Calculated properties

PET-MAD-S 1.6 (machine-learned potential) gives Zn4SSe2Te [R3m] a V/N of 23.3 Å3/atom.
rVV10 gives C16H4Cl4N4 [P-1] a V/N of 12.4 Å3/atom. In experiments on it, the volume is 12.89 Å³/atom (296 K, diffraction).